PW91 run on B1 C1 Li1 [P6₃/mmc, hexagonal], under 12 GPa finished: volume = 7.1 A^3/atom
PET-OMAD-S (machine-learned potential) run on WSi [P-6m2] finished: volume = 14.6 A^3/atom
PET-MAD-S 1.6 (machine-learned potential) run on zinc-blende ZnSe [F-43m], +0.75% biaxial strain in the (001) plane finished: volume = 22.9 A^3/atom [measured: unstrained ZnSe (F-43m): volume = 22.76 Å³/atom (diffraction)]
PET-OMAD-S (machine-learned potential) run on LuBS3 [R-3c] finished: volume = 20.6 A^3/atom
PET-OMat-S (machine-learned potential) run on Ga2InP3 [I-4m2] finished: volume = 22.6 A^3/atom
LDA run on B3 ZnO, ε_biax = +1% in the (111) plane finished: volume = 11.6 A^3/atom [measured: unstrained ZnO (P63mc): volume = 11.80 Å³/atom (diffraction)]
PBEsol run on vacancy-ordered double perovskite Cs₂PbCl₆ finished: volume = 31.3 A^3/atom [measured: volume = 31.39 Å³/atom (diffraction)]
PBEsol run on B2 N1 P1 [P3m1, trigonal], uniaxially strained by +2.4% along [11̄00] finished: volume = 8.8 A^3/atom
r2SCAN run on Al1 Ru2 Ta1 [P4/mmm, tetragonal] finished: volume = 14.5 A^3/atom
PBE run on antifluorite Na₂Se [Fm3̄m, cubic] finished: volume = 26.6 A^3/atom [measured: volume = 26.31 Å³/atom (diffraction)]
r2SCAN run on Li2CaGeO4 [I-42m], +4.5% biaxial strain in the (001) plane finished: volume = 11.3 A^3/atom [measured: unstrained Li2CaGeO4 (I-42m): volume = 10.89 Å³/atom (diffraction)]
PET-OMAD-S (machine-learned potential) run on As1 B1 In2 P2 [I4̄m2, tetragonal] finished: volume = 20.7 A^3/atom
vdW-DF-C09 run on Mo [Im-3m], at 10 GPa finished: volume = 15.0 A^3/atom [measured: Mo (Im-3m) at ambient pressure: volume = 15.58 Å³/atom (diffraction)]
LDA run on L12 NbIr₃ finished: volume = 14.4 A^3/atom [measured: volume = 14.75 Å³/atom (diffraction)]
GFN1-xTB (tight binding) run on 3C-SiC [F4̄3m, cubic] finished: volume = 11.3 A^3/atom [measured: volume = 10.35 Å³/atom (diffraction)]
PBEsol run on C1 Nb1 Ru1 V1 [P6̄m2, hexagonal] finished: volume = 12.3 A^3/atom
PET-MAD-S 1.6 (machine-learned potential) run on Bi2 Cl1 La1 O4 [P4/mmm, tetragonal] finished: volume = 17.9 A^3/atom
r2SCAN run on hexagonal Li3P [P63/mmc], -1% biaxial strain in the (11-20) plane finished: volume = 14.5 A^3/atom [measured: unstrained Li3P (P63/mmc): volume = 14.63 Å³/atom (167 K, diffraction)]
SevenNet-0+D3(BJ) (machine-learned potential) run on GaAl3N4 [I-42m], -1.5% biaxial strain in the (100) plane finished: volume = 10.6 A^3/atom
PBE run on As2 Mg2 Sr1 [P3̄m1, trigonal] finished: volume = 25.8 A^3/atom
r2SCAN run on bcc V, uniaxially strained by +1% along [001] finished: volume = 13.3 A^3/atom [measured: unstrained V (Im-3m): volume = 13.82 Å³/atom (diffraction)]
PBEsol run on CaGe2 [P-3m1] finished: volume = 22.5 A^3/atom
PBE run on Ge1 N2 Zn1 [R3̄m, rhombohedral], ε_biax = +2.4% in the (0001) plane finished: volume = 10.4 A^3/atom [measured: unstrained Ge1 N2 Zn1 (Pna21): volume = 11.40 Å³/atom (diffraction)]
r2SCAN run on delafossite CuRhO₂, ε_biax = +1.6% in the (0001) plane finished: volume = 12.0 A^3/atom [measured: unstrained CuRhO2 (R-3m): volume = 11.71 Å³/atom (diffraction)]